We ran PBEsol on tetragonal CoAgAl2 in P4/mmm (nonmagnetic calculation) and found that its density of states within about 0.4 eV of the Fermi level is 0.487 states/eV per atom and its energy relative to the ferromagnetic start is 25.30 meV per Co atom.
We ran MEAM (force field) on monoclinic Pt7Ni in P2/m (+2% (001) biaxial strain, out-of-plane dimension fixed) and found that its energy relative to the unstrained cell is 20.31 meV/atom and its mean in-plane stress, positive in tension is 10.46 GPa.
We ran PBE on BaZrPI in R3m (-1.6% biaxial strain in the (10-10) plane) and found that its calculated band gap is 0.00 eV.
We ran PBE on monoclinic LiScAs2O7 in C2 (under uniaxial strain of +1.2% in the [100] direction) and found that its mean electron mass is 0.58 m_e.
When an isolated sheet of GeSb2Se2Te2 (uniaxial strain of +1.5% parallel to the shortest primitive vector, no Poisson relaxation) is calculated with rVV10, the energy relative to the unstrained cell is 1.201 meV/atom and the uniaxial stress, positive in tension is 1.187 N/m.
We ran r²SCAN on hexagonal ZrCrN2 in P-6m2 (remark: not the ground state; doubtful: it includes the strain energy of another functional's geometry) and found that its energy of formation is -1.22 eV/atom.
We ran PBE on monoclinic silver in C2/m (+1.2% (001) biaxial strain) and found that its volume is 17.9 Å³/atom. Experimentally, unstrained Ag (Fm-3m) has a volume of 16.87 Å³/atom (diffraction).
When hexagonal InGaO3 in P63/mmc (-1.5% biaxial strain in the (11-20) plane) is calculated with LDA, the volume is 11.1 Å³/atom. When unstrained InGaO3 (P63/mmc) is measured, the volume is 11.42 Å³/atom (diffraction).